DFT results

Within r2SCAN, InVO4 [Cmcm] is found to have a largest spin moment on one atom of 0.000 μB.
Within r2SCAN, MnZnSe₂ [R3m] (remark: not the ground state) is found to have a largest spin moment on one atom of 4.349 μB.
Within r2SCAN, MnTiO2Br2 [Pmm2] is found to have a largest spin moment on one atom of 4.446 μB.
Measurements on unstrained Mn2V2O7 (alpha, triclinic, P-1) find an ordered moment of 5.19 μB (single crystal, for Mn, 4 K, single-crystal neutron diffraction refinement). Within SCAN, β-manganese(II) pyrovanadate [C2/m] (ε_[010] = +1.2%, uniaxial) is found to have a largest spin moment on one atom of 4.349 μB.
Within PBE+U, Eu₃PdNiAg [P2₁/m] is found to have a largest spin moment on one atom of 6.770 μB.
Experiment gives unstrained NaFeO2 (β, Pna21) an ordered moment of 4.2 μB (for Fe, 290 K). NaFeO2 [C2/m] (+2.4% biaxial strain in the (100) plane) was studied in HSE06, where its largest spin moment on one atom equals 4.210 μB.
In the lab, unstrained MnS (α, Fm-3m) shows an ordered moment of 5 μB (for Mn, low temperature, neutron diffraction). MnS (manganous sulfide) [R3̄m] (ε_[0001] = +1.6%, uniaxial) was studied in revPBE+U, where its largest spin moment on one atom equals 4.519 μB.
Measurements on LiCoF4 (P21/c) find an ordered moment of 3.62 μB (for Co, at 2 K, by neutron diffraction, on a powder). LiCoF₄ [P2₁/c] (uniaxial [100] strain of +2%, laterally clamped) was studied in PBE (remark: not the ground state), where its largest spin moment on one atom equals 3.115 μB, its energy relative to the unstrained cell equals 0.518 meV/atom and its uniaxial stress, positive in tension equals 1.540 GPa.
NaFeZr₂O₆ [Amm2] was studied in PBEsol (remark: not the ground state), where its largest spin moment on one atom equals 3.510 μB.
As measured, BiFeO3 (R3c) has an ordered moment of 3.8 μB (for Fe, approximate). BiFeO3 [R3m] was studied in r2SCAN, where its largest spin moment on one atom equals 4.151 μB.
KNi₄Sn₂ [I4/mcm] was studied in PBE, where its largest spin moment on one atom equals 0.000 μB.
Experiment gives unstrained MnS2 (pyrite, Pa-3) an ordered moment of 5 μB (for Mn). Within HSE06, MnS₂ (manganese disulphide) [Pa3̄] (ε_[111] = -0.75%, uniaxial) is found to have a largest spin moment on one atom of 1.125 μB.
Sr₂FeAl₃O₈ [P2₁] was studied in r2SCAN, where its largest spin moment on one atom equals 4.020 μB.
Within HSE06, NdOBr [Cmme] is found to have a largest spin moment on one atom of 2.830 μB.
Within PW91, Ba₂La₂MnO₆ [I4/mmm] is found to have a largest spin moment on one atom of 3.658 μB.
Within HSE06, MoTiV₂O₈ [Cm] is found to have a largest spin moment on one atom of 1.032 μB.
Cu₂FeOF₅ [P3₁] was studied in r2SCAN, where its largest spin moment on one atom equals 4.130 μB.
Fe7Co3Pd3Ni [P4mm] (+2.4% biaxial strain in the (001) plane) was studied in PBE, where its largest spin moment on one atom equals 3.044 μB, its energy relative to the unstrained cell equals 5.716 meV/atom and its mean in-plane stress, positive in tension equals 2.358 GPa.
Pb₃VO₄F [I4/mcm] was studied in PBE+U, where its largest spin moment on one atom equals 1.840 μB.
BaCo₂B₂O₆ [I4/mcm] was studied in r2SCAN, where its largest spin moment on one atom equals 2.680 μB.
When unstrained CoSO4 (α, Cmcm) is measured, the ordered moment is 3.3 μB (for Co, 4.2 K). Within r2SCAN, α-cobaltous sulfate (-1.2% biaxial strain parallel to (100)) is found to have a largest spin moment on one atom of 2.728 μB, an energy relative to the unstrained cell of 1.651 meV/atom and a mean in-plane stress, positive in tension of -1.495 GPa.
Within PBE+U, EuCo₄Sn₆ [I4̄2m] is found to have a largest spin moment on one atom of 6.720 μB.
Within HSEsol, a 2D slab of NdLaCl₄ is found to have a largest spin moment on one atom of 3.498 μB.
Within r2SCAN, RbCoPBr [Cc] is found to have a largest spin moment on one atom of 1.753 μB.
A 2D slab of NiO₈I₂ was studied in HSEsol, where its largest spin moment on one atom equals 1.674 μB.
Within r2SCAN, LaYNi₂O₆ [Pmc2₁] is found to have a largest spin moment on one atom of 1.010 μB.
Within PBEsol, a 2D slab of CoCrO₄ (cobaltous chromate) (remark: doubtful) is found to have a largest spin moment on one atom of 1.646 μB.
Within r2SCAN, CrNiSiO₅ [C2/c] is found to have a largest spin moment on one atom of 2.300 μB.
Within r2SCAN, Fe₁₁CuO₁₆ [C2] is found to have a largest spin moment on one atom of 4.040 μB.
When LiMnAs (P4/nmm) is measured, the ordered moment is 3.72 μB (for Mn, at 1.6 K, by neutron diffraction, on a powder). LiMnAs [P4/nmm] was studied in BLYP, where its largest spin moment on one atom equals 3.395 μB.
Within PBEsol, Cu₂GaVSe₄ [I4̄] (at the lattice parameters of Cu₂GaAlSe₄) is found to have a largest spin moment on one atom of 1.844 μB.
In experiments on unstrained NiCl2 (CdCl2 type, R-3m), the ordered moment is 2.11 μB (for Ni). Within LDA, CdCl2-type nickelous chloride (+1% biaxial strain parallel to (0001)) is found to have a largest spin moment on one atom of 1.410 μB, an energy relative to the unstrained cell of 1.519 meV/atom and a mean in-plane stress, positive in tension of 1.352 GPa.